In the lab, SiSe2 (Ibam) shows a volume of 28.25 Å³/atom (diffraction). When SiSe2 in Ibam, #72 is calculated with PBE+D3(BJ), the volume is 27 Å³ per atom.
We ran GLLB-SC on a freestanding sheet of Sb2SeTe2 and found that its theoretical smallest direct gap is 1.464 eV.